Simulation summary

Formula	Symmetry	System	Method	Remark	Result	experiment
Co2PtNi	P4/mmm	-2.4% biaxial strain in the (001) plane, other dimensions held	PBEsol	-	average nearest-neighbor distance ⟨dNN⟩ 2.470 Å; minimum distance from Pt to its nearest neighbors 2.470 Å; maximum first-shell Pt–neighbour separation r_max 2.527 Å	-
Fe3Co2Pt6Ni	Amm2	at 4.5 GPa	PBEsol	-	a-axis lattice constant 2.663 Å; b 5.338 Å; c-axis lattice parameter 21.83 Å; theoretical density 16.20 g/cm³; average nearest-neighbor distance ⟨dNN⟩ 2.608 Å; minimum distance from Ni to its nearest neighbors 2.612 Å	-
Y5Ge2O12	#12	-	r2SCAN	-	minimum distance from Y to its nearest neighbors 2.271 Å; maximum first-shell Y–neighbour separation r_max 2.366 Å	-
CaTiMnP2	#119	-	PBEsol	-	cell volume per atom 16 A^3/atom	-
Pb3HfMn2O9	#164	-	PBEsol	-	cell volume per atom 12 A^3/atom	-
antifluorite Rb2O	-	-	DSH+SOC	-	calculated energy band gap 4.4 eV	-
C6H4N2O4	#14	-	r2SCAN+D3(BJ)	-	cell volume per atom 10 A^3/atom	volume = 10.42 Å³/atom (diffraction)
Hg2Zn3S2Se3	#44	-	HSE06	-	calculated lowest direct bandgap 1.022 eV; reciprocal of the direction-averaged inverse hole effective mass 0.281 m_0	-
Cu3AsS2Se2	#42	+1.6% biaxial strain in the (100) plane	LDA	-	near-Fermi-level density of states (DOS, window half-width ≈ 0.2 eV) 0.305 states/eV per atom	-
SnBi4S7	#8	-1.5% uniaxial strain along [100]	HSE06	-	maximum first-shell S–neighbour separation r_max 3.097 Å; mean lateral strain ε_lat 0.412 %	-
C5H8Te3	C2/c	-	HSE06+D3	-	cell volume per atom 16 A^3/atom	-
Ca4ZnSn2	R-3m	-	PBEsol	-	ΔEf -0.6 eV atom⁻¹	-
Zr6NiBi2	#189	-	HSE06	-	calculated energy band gap 0.0 eV	-
TaNb2Si6	#24	I212121 order with 33% unlike pairs	r2SCAN	-	cell volume per atom 15 A^3/atom	-
rhombohedral Ba2BiSbO6	-	-	HSE06	-	a-axis lattice constant 6.067 Å; c-axis lattice parameter 14.71 Å; theoretical density 7.452 g/cm³; average nearest-neighbor distance ⟨dNN⟩ 2.181 Å	a = 6.057, c = 14.781 Å (diffraction)
Mg2Ir4InGe3	#115	-	r2SCAN	doubtful	near-Fermi-level density of states (DOS, window half-width ≈ 0.2 eV) 0.287 states/eV per atom	-